First-principles data

Within CCSD(T)//ωB97X-D3(BJ), the gas-phase dissociative ionization e⁻ + InH2Ph → InH2 + Ph⁺ + 2 e⁻ (remark: not checked against measurements) is found to have a thermochemical threshold energy at 0 K of 11.49 eV. Within PBEsol at r2SCAN's lattice, Bi on Si's site next to C on Si's site in diamond cubic Si (Fd-3m) (charge +1, C3v symmetry, local vibrational mode: the only one, 2-fold degenerate) is found to have a harmonic wavenumber (64-site cell, one k-point) of 642 cm-1. Within r2SCAN on r2SCAN+rVV10 geometries, the reaction Si-N + H2 → Si-H + H-N of one molecule with one Si-N bond in amorphous phase of Si3N4 (lowest found in a search over such bonds) (remark: the same calculation in r2SCAN+rVV10 missed its lab check on reaction energies; a learned potential made the glass; the attacked bond doesn't fully break) is found to have a reaction energy (from the free gas and the empty glass, negative if favourable) of -0.26 eV. Within r2SCAN-D4//PBE0-D3(BJ), the gas-phase reaction Ir(MeCp)(C2H4)2 + NH3 → Ir(NH2)(C2H4)2 + MeCpH (remark: not checked against measurements) is found to have a reaction enthalpy at 298 K of 203.3 kJ/mol. Within PBEsol + SOC + Landauer transport, the C40 TaSi2(0001) / 4 atomic planes of hcp Ru(0001) / C40 TaSi2(0001) junction (listed from the bottom up, matched at 1:3:1 surface cells, strained by up to 1.3%, close-packed rows parallel) (remark: the same calculation in r2SCAN missed its lab check on sharp joins of pure metals; an idealized interface; a lower structure may exist) is found to have a specific resistance of 4.55 fΩ m², a mean electron reflection probability of 60.5 % and a Landauer conductance per area of 0.1329 ×10¹⁵ S/m². C migration by the vacancy mechanism in wurtzite BeO (P63mc) (path: the lowest for long-range travel within one plane, on O's site, paired with a vacancy of O, charge 0) was studied in GGA-PBEsol (remark: a rival form or path lies close; not checked against measurements), where its lowest principal value of the saddle's elastic dipole less the ground state's orientation average (positive if it expands the crystal) equals -5.4 eV, its middle principal value of the saddle's elastic dipole less the ground state's orientation average (positive if it expands the crystal) equals 8.3 eV and its highest principal value of the saddle's elastic dipole less the ground state's orientation average (positive if it expands the crystal) equals 13.0 eV. an adlayer of atomic Cl on Mo/Si-terminated tetragonal MoSi2(110) (1.25 nm² cell) was studied in optB88-vdW//rev-vdW-DF2 (remark: not checked against measurements; at best metastable in rev-vdW-DF2), where its mean formation energy per adsorbate (12.8 per nm², against Cl2(g)) equals -1.30 eV. polar orthorhombic (Pca21) ZrO2 with Sm on 18.8% of the cation sites and compensating vacancies on 4.69% of the O sites (stress-free, one quasi-random Zr26Sm6O61 cell, single domain, axis 1 the long one and 3 along the polarization as counted from fluorite) was studied in HSE (remark: not checked against measurements; the polar phase is strongly distorted), where its elastic constant C11 equals 287 GPa, its elastic constant C22 equals 367 GPa, its elastic constant C33 equals 366 GPa, its elastic constant C23 equals 125 GPa, its elastic constant C13 equals 86 GPa and its elastic constant C12 equals 110 GPa. Within r2SCAN ΔSCF on HSE06 geometries, an O atom (bonded to 3 Al at 1.78 to 2.00 Å; 6.4 Å from the defect's centre; 5.0 Å into the amorphous Al2O3 from the interface at the Ga face (0001) of Al0.25Ga0.75N) at an O vacancy (charge +1; spin moment 1 μB; 3.2 Å into the amorphous Al2O3 from the interface at the N face (000-1) of Al0.25Ga0.75N) in a stack of Al2O3 film on the Al0.25Ga0.75N(0001) substrate (remark: atoms' shifts narrowly missed their lab check; one small model of the interface; the glass has partly ordered; the mean of any spin-split line) is found to have a core-level O 1s binding-energy shift (relative to the mean line inside the amorphous Al2O3 without the defect) of -0.10 eV. Within ωB97M-V//r2SCAN+rVV10, the etch step (*O)2Si(OH)2 + HF(g) + H2O(g) → (*O)2SiF(OH) + H2O(g) + H2O(g) (HF replacing OH, with H2O as the proton's relay) on α-quartz SiO2(0001) with 9.7 geminal silanols per nm² (1.44 nm² cell) (remark: r2SCAN+rVV10 missed its lab check on barriers) is found to have an activation barrier (from the adsorbed state) of 0.78 eV, a transition-state energy (relative to the separated reactants) of -0.14 eV, a reverse barrier (from the adsorbed products) of 1.00 eV and an overall barrier (largest rise from any state to a later one, desorption included) of 1.05 eV. Within vdW-DF2, B2H6 adsorbate on the clean (111) surface of platinum (coverage 0.94 per nm², reacted: split into B2H3 (on Pt) and 3 × H (on Pt), 4 B-H bonds opened) (remark: the same calculation in r2SCAN+rVV10 missed its lab check) is found to have a reactive adsorption energy from the gas (negative if exothermic) of -0.95 eV. Within PBE0-D3(BJ)/SMD//B3LYP-D4 with no outer waters, the aqueous conversion of [Pd(SO4)(H2O)3] (square planar, singlet, ligand bound by 1 sulfuryl O) to [Pd(SO4)(H2O)2] (square planar, singlet, ligand bound by 2 sulfuryl O) (balanced by liquid water; ligand, in any protonation state: sulfate) (remark: not checked against measurements) is found to have a standard Gibbs energy change at 25 °C of -1.5 kJ/mol. Within DD-PBE0 on HSE06 geometries, a N atom occupying an O lattice site neighboring a Si atom occupying a Hf lattice site in monoclinic HfO2 (charge +2, spin 1/2, on the O site with 3 Hf at a mean 2.08 Å, about C1 symmetry, nucleus: Hf with 6 O at 2.04 to 2.24 Å and 1 N at 2.22 Å, 2.22 Å from the atom with the most spin) is found to have a net spin on the atom (in its Voronoi cell) of -0.008 electrons. Within transition-state theory on r2SCAN+rVV10, the reaction SiH4(g) + H* → SiH3* + H2(g) (exchange with a surface group; the molecule's H atom bonds to the surface group's H atom, and the rest of the molecule stays on the surface) at a surface P atom on In0.5Ga0.5P(001) 2×2 surface under H coverage (one H on each dimer, 1.28 nm² cell) (remark: not checked against measurements; one random arrangement of the alloy) is found to have a log10 of the rate of crossing the barrier in s⁻¹ (from the gas at 1 Torr, per free site, 400 °C) of -7.9, a log10 of the rate of crossing the barrier in s⁻¹ (from the gas at 1 Torr, per free site, 550 °C) of -6.0, a log10 of the rate of crossing the barrier in s⁻¹ (from the gas at 1 Torr, per free site, 700 °C) of -4.6, a log10 of the rate constant of crossing the barrier in s⁻¹ (from the adsorbed state, 400 °C) of -0.9 and a log10 of the rate constant of crossing the barrier in s⁻¹ (from the adsorbed state, 550 °C) of 1.2. Within r2SCAN with a full core hole, an O atom (neighbours Ga at 1.87 Å (which has 4 O), Ga at 1.89 Å (4 O), Ga at 1.90 Å (5 O); 2.65 Å from the defect) at an O vacancy (charge 0; the missing O was bonded to 3 Ga; nearest metals Ga at 1.5 Å, Ga at 1.6 Å, Ga at 2.5 Å, Ga at 3.3 Å and Ga at 3.3 Å) in Ga2O3 (amorphous) (remark: such values missed their lab check; a learned potential made the glass) is found to have a shift of the onset of the O K-edge absorption (relative to the same atom without the defect) of 0.11 eV and a shift of the centroid of the O K-edge absorption (relative to the same atom without the defect) of -0.10 eV. oxygen vacancy in amorphous In–Ga–Zn–O (In:Ga:Zn = 3:1:2) (168-atom sample no. 2) was studied in HSE06 (relaxed in HSE06) (remark: a learned potential made the glass; not checked against measurements), where its long-range migration barrier from the deepest site (charge +2) equals 1.41 eV. Within r2SCAN + Boltzmann transport, C2SiTi3 MAX phase (remark: this method missed its lab check) is found to have an electron mean free path at 295 K, as ρλ over the phonon-limited resistivity (along a) of 8.81 nm, an electron mean free path at 295 K, as ρλ over the phonon-limited resistivity (along c) of 6.16 nm, a current-weighted electron mean free path at 295 K (along a) of 10.1 nm and a current-weighted electron mean free path at 295 K (along c) of 7.02 nm. Within a mean-field microkinetic model on RPBE//rev-vdW-DF2 (worse than guessing on published processes), thermal ALD of Ni2Si on the Ni-terminated (100) face of δ-Ni2Si (b axis shortest, c axis longest) with Ni(PF3)4 in the first half-cycle and SiH3CH3 in the second (doses: 10 Pa for 2 s then 100 Pa for 10 s, with 5 s purges) (remark: this model missed its lab check; growth from the precursor alone may be false; saturation is unsure, as dense layers rebuild the surface; no growth of Ni2Si; that may be false, as this functional puts deposition too far uphill) is found to have a net Ni growth per cycle (100 °C) of 0.00 atoms/nm², a net Si growth per cycle (100 °C) of 0.00 atoms/nm², a net Ni growth per cycle (200 °C) of 0.00 atoms/nm², a net Si growth per cycle (200 °C) of 0.00 atoms/nm², a net Ni growth per cycle (300 °C) of 0.00 atoms/nm² and a net Si growth per cycle (300 °C) of 0.00 atoms/nm². The Al self-interstitial in Al3Pt2 (No. 164) was studied in RPBE + dilute-defect thermodynamics (remark: not checked against measurements), where its effective formation energy at low temperature (stoichiometric crystal) equals 1.37 eV. the gas-phase dissociative ionization e⁻ + Ta(OMe)4 → Ta(OMe)3⁺ + OCH3 + 2 e⁻ was studied in ωB97M-V//ωB97X-D3(BJ) (remark: not checked against measurements), where its thermochemical threshold energy at 0 K equals 9.52 eV. Tricarbonyl(trimethylenemethane)ruthenium adsorbed on a full inhibitor layer of benzotriazole (bound by benzotriazole → C6H5N3*; 1.9 per nm²) on clean Ru(0001) (1.57 nm² cell) was studied in r2SCAN+rVV10 (remark: not checked against measurements), where its molecular adsorption energy (negative if bound) equals -0.83 eV. A Ga atom (bonded to 5 O; 2.33 Å from the defect) at interstitial H (charge -1; as a hydroxyl; nearest metals Ga at 2.3 Å, In at 2.5 Å, In at 2.7 Å, In at 2.7 Å and In at 2.9 Å) in amorphous In-Ga oxide (In:Ga = 1:1) was studied in HSE06 on r2SCAN geometries (remark: such values missed their lab check; a learned potential made the glass; metals trap two of the electrons, and in HSE06 such forms are almost never as stable as charge +1), where its quadrupole coupling C_Q of ⁷¹Ga equals -17.5 MHz. Within r2SCAN+rVV10, a P4mm PbZr0.5Ti0.5O3(001) slab between two SrO-terminated SrIrO3(001) electrodes held at the same potential (17 cation planes thick, ending in (Zr,Ti)O2, ordered alloy, cubic perovskite SrIrO3 strained to fit the film, abrupt single-domain model, at the interface that the polarization points away from) (remark: not checked against measurements) is found to have an areal density of contacts from the film's Zr to the electrode's O of 3.1 per nm², a shortest length of contacts from the film's Zr to the electrode's O of 2.20 Å, a mean length of contacts from the film's Zr to the electrode's O of 2.20 Å, an areal density of contacts from the film's Ti to the electrode's O of 3.1 per nm², a shortest length of contacts from the film's Ti to the electrode's O of 2.32 Å and a mean length of contacts from the film's Ti to the electrode's O of 2.32 Å. Within scalar-relativistic PBE0, a single gas-phase pair of neutral Ru and Sn atoms (lowest electronic state found, classical scattering by the repulsive part of the potential, by centre-of-mass energy) (remark: not checked against measurements) is found to have a momentum-transfer cross section (at 100 eV) of 5.28 Å², a momentum-transfer cross section (at 300 eV) of 3.39 Å², a momentum-transfer cross section (at 1000 eV) of 1.89 Å² and a momentum-transfer cross section (at 3000 eV) of 1.04 Å². The reaction pyrrole → C4H4N* + H* (by C-H scission) on clean Mo(110) (1.12 nm² cell, gas at 10 Pa) was studied in transition-state theory on optB88-vdW//r2SCAN+rVV10 (remark: r2SCAN+rVV10 missed its lab check on sticking probabilities; assumes that the H is carried off), where its log10 of the net rate per site in s⁻¹, ignoring competing reactions (150 °C) equals 4.2, its log10 of the net rate per site in s⁻¹, ignoring competing reactions (250 °C) equals 4.4, its log10 of the net rate per site in s⁻¹, ignoring competing reactions (350 °C) equals 4.4 and its log10 of the net rate per site in s⁻¹, ignoring competing reactions (450 °C) equals 4.4. An interstitial Ru atom in rhombohedral FOY (No. 166) was studied in HSE, where its distance from the Ru atom to its nearest neighbour, O (charge -2) equals 2.14 Å. Within r2SCAN+rVV10, butanoic acid adsorbed on clean W(110) (1.13 nm² cell) (remark: the adsorbed molecule has a nearly broken bond) is found to have a change in the cell's dipole moment on adsorption (positive if its positive end points outward) of 0.47 e Å, a change in work function on adsorption of -0.76 eV, a zero-point correction to the adsorption energy of -0.04 eV and a harmonic entropy of adsorption (250 °C, 1 bar) of -205 J/(mol K). A Si atom (bonded to 4 O at 1.60 to 1.63 Å; 1.7 Å into the amorphous SiO2 from the Si/SiO2 interface at the channel's lower face) in a stack of HfO2/SiO2 on Si(001) (model 2) was studied in HSE06 ΔSCF (remark: atoms' shifts narrowly missed their lab check; one small model of the interface; the frozen core made Si's shifts 12% too large in test molecules; includes this model's interface dipole), where its core-level Si 2p binding-energy shift (relative to the mean line inside the Si) equals 3.44 eV. Within transition-state theory on HSE06-D3(BJ) on r2SCAN+rVV10 geometries, one Xe atom on free-standing monolayer h-BN with a triangular nine-atom hole (six B and three N) whose 9 rim atoms each carry one H (remark: not checked against measurements; rough, by a factor of ten or more; no tunnelling) is found to have a log10 of the rate of crossing the barrier through the sheet in s⁻¹ (per opening, from the gas at 1 bar, 25 °C) of -0.3 and a log10 of the rate of crossing the barrier through the sheet in s⁻¹ (per opening, from the gas at 1 bar, 400 °C) of 3.3. Within RPBE on rescaled PBEsol geometries, the (110) surface of Nb (Im-3m) (unreconstructed) (remark: not checked against measurements) is found to have a work function of 4.38 eV. Experimentally, it has a work function of 4.63 eV ((110) face). Within r²SCAN, a Ga atom (bonded to 4 O; 2.76 Å from the defect) at an O vacancy holding one H (charge -1; as H on metal; the missing O was bonded to 2 Ga and 1 Zn; nearest metals Ga at 1.8 Å, Zn at 2.0 Å, Ga at 2.4 Å, Zn at 2.5 Å and Zn at 3.1 Å) in In-Ga-Zn oxide (amorphous, 1:3:6 metal atomic ratio) (remark: not checked against measurements; a learned potential made the glass; it may ionize in a larger cell; metals trap two of the electrons, and in HSE06 such forms are almost never as stable as charge +1; without the cell's charged background, about 0.2 eV higher per unit of positive charge; with the core hole its sign may differ) is found to have an initial-state Ga 1s binding-energy shift (relative to its element's mean in the defect-free film) of 0.32 eV and an initial-state Ga 1s binding-energy shift (relative to the same atom without the defect) of -0.19 eV. Zn(iPr)2 adsorbed on bare Cu(111) (coverage 0.67 per nm², reacted: split into ZnC3H7 (on Cu) and C3H7 (on Cu), 1 Zn-C bond opened) was studied in vdW-DF2 (remark: the same calculation in r2SCAN+rVV10 missed its lab check; other products may be lower), where its reactive adsorption energy from the gas (negative if exothermic) equals -0.70 eV.